Co3Mo3Ta2 (space group Amm2), at 3 GPa / GGA-PBE / lattice parameter a: 4.362 Å / unit-cell edge length b: 5.192 Å / unit cell dimension c: 10.11 Å / ρ: 11.99 g/cm3 / average distance from each atom to its closest neighbor: 2.571 Å / shortest bond length from Ta to its first coordination sphere: 2.566 Å
tetragonal O3PbTi, -0.75% uniaxial strain along [001] / GGA-PBE / volume: 14.0 Å³/atom; vs experiment: unstrained O3PbTi (P4mm): volume = 12.66 Å³/atom (90 K, diffraction)
BInNSb (space group P3m1), +2.4% biaxial strain in the (0001) plane, other dimensions held / r²SCAN (remark: without LO-TO splitting) / ω_max(Γ): 826 cm-1
BrGeI2Rb (space group Cm) / PET-OMat-S (machine-learned potential) / volume: 44.2 Å³/atom
Ni2RuCuAl2 (space group P-4m2), at 20 GPa / GGA-PBEsol / lattice parameter a: 3.930 Å / unit cell dimension c: 5.124 Å / ρ: 7.050 g/cm3 / average distance from each atom to its closest neighbor: 2.304 Å / shortest bond length from Ni to its first coordination sphere: 2.324 Å / maximum distance from Ni to its first-shell neighbors: 2.783 Å
NaSrMn2F7 (space group Imma) / PBE+U / volume: 14.9 Å³/atom
CoF4KNa (space group Fmm2) / r²SCAN (remark: doubtful: the cell isn't fully relaxed) / volume: 14.2 Å³/atom
NiAs-type AlAs / GGA-PBE / volume: 18.6 Å³/atom; vs experiment: AlAs (F-43m): volume = 22.67 Å³/atom (diffraction)
MoSi6W2 (space group C222), +1% biaxial strain in the (100) plane / GGA-PBEsol / lowest ω_opt(Γ) (< 0 if imaginary): 151.7 cm-1
Sn2GeSiO8 (space group P3m1) / GGA-PBE (remark: doubtful: it includes the strain energy of another functional's geometry) / E_f: -1.49 eV atom⁻¹
AlLu2O6Sc (space group I4/m), at 4 GPa / mBJ / electron effective mass m*: 0.94 m₀
CN4Ti4V (space group R3m) / optB88-vdW / average DOS within approximately ±0.2 eV of the Fermi level: 0.474 states/eV per atom
ordered InP0.5As0.5 (space group P-4m2), +1% biaxial strain in the (001) plane / AM05 (remark: doubtful: so small a gap may close between the k-points) / calculated bandgap energy: 0.07 eV
ordered W0.25Mo0.75Te2 (space group Pmm2) / rev-vdW-DF2 / E_f: -0.17 eV atom⁻¹
HILi2O (space group Pnma), +5.4% shear strain between [100] and [010] / GGA-PBE (remark: without LO-TO splitting) / ω_max(Γ): 3565 cm-1
ordered Sn0.5Ge0.5O (space group Cmc2_1), at 1 GPa / HSE06@PBE / calculated smallest valence-to-conduction band gap at the same k-point: 2.834 eV
AlC2W3 (space group P6_3/mmc) / PET-OMat-S (machine-learned potential) / volume: 12.5 Å³/atom
Ge2Pd3PtV2 (space group Pm) / GGA-PBEsol / net spin moment: 0.28 μB/atom
F6FeNaRb2 (space group Fm-3m) / BLYP / calculated bandgap energy: 1.67 eV
AsB5InSb5 (space group Cm) / PET-OMAD-S (machine-learned potential) / elastic Debye temperature θ_D: 361.7 K
ordered In0.5Ga0.5Sb (space group P3m1) / WC (remark: doubtful) / Voigt–Reuss–Hill shear modulus: 22.31 GPa / E_Hill: 57.53 GPa / elastic tensor component C11: 75.46 GPa / elastic tensor component C12: 33.44 GPa / elastic tensor component C13: 24.37 GPa / elastic tensor component C33: 94.91 GPa
ordered Sn0.5Si0.5Se2 (space group I-4) / GGA-PBE / volume: 30.9 Å³/atom
O6Si2Sn (space group C2) / SevenNet-l3i5+D3(BJ) (machine-learned potential) / Voigt–Reuss–Hill shear modulus: 23.06 GPa / E_Hill: 56.92 GPa / Poisson's ratio from the Hill-averaged bulk and shear moduli: 0.234 / polycrystalline longitudinal sound velocity: 4.298 km s⁻¹ / shear sound speed (polycrystalline): 2.533 km s⁻¹ / elastic Debye temperature θ_D: 347.5 K
filled skutterudite LaP12Ru4, -1.5% biaxial strain in the (001) plane / PW91 / average DOS within approximately ±0.4 eV of the Fermi level: 0.169 states/eV per atom
ordered CdSe0.5Te0.5 (space group P-4m2) / LDA / elastic Debye temperature θ_D: 174.5 K
HfO4V (space group P4/mmm), on the lattice of HfZrO4 / GGA-PBEsol / average DOS within approximately ±0.2 eV of the Fermi level: 0.480 states/eV per atom / spin polarization P close to the Fermi level: 99.98 % / maximum local spin moment: 1.127 Bohr magnetons
GeSb2SeTe3, isolated sheet, +2% uniaxial strain along a shortest lattice vector / PBE0@PBE (remark: doubtful) / E_vac − E_CBM: 4.91 eV
LaLuAl2O6 (space group R32), +2.4% biaxial strain in the (0001) plane / HSE06@PBE (remark: doubtful: the result may have an error that comes from the set-up or the analysis) / calculated smallest valence-to-conduction band gap at the same k-point: 6.776 eV
HfO6SnSr2 (space group I4/m) / LDA / E_f: -3.26 eV atom⁻¹
ordered AlSe0.5S0.5, isolated sheet / HSE / calculated smallest valence-to-conduction band gap at the same k-point: 3.515 eV
H3Li2Na (space group P-3m1), +2% uniaxial strain along [11-20], other dimensions held / MACE-MPA-0 (machine-learned potential) / strain energy: 0.951 meV/atom / tension-positive uniaxial stress: 1.509 GPa
monoclinic NiP2 (space group C2/c), -0.8% biaxial strain in the (100) plane / GGA-PBEsol / lowest ω_opt(Γ) (< 0 if imaginary): 95.05 cm-1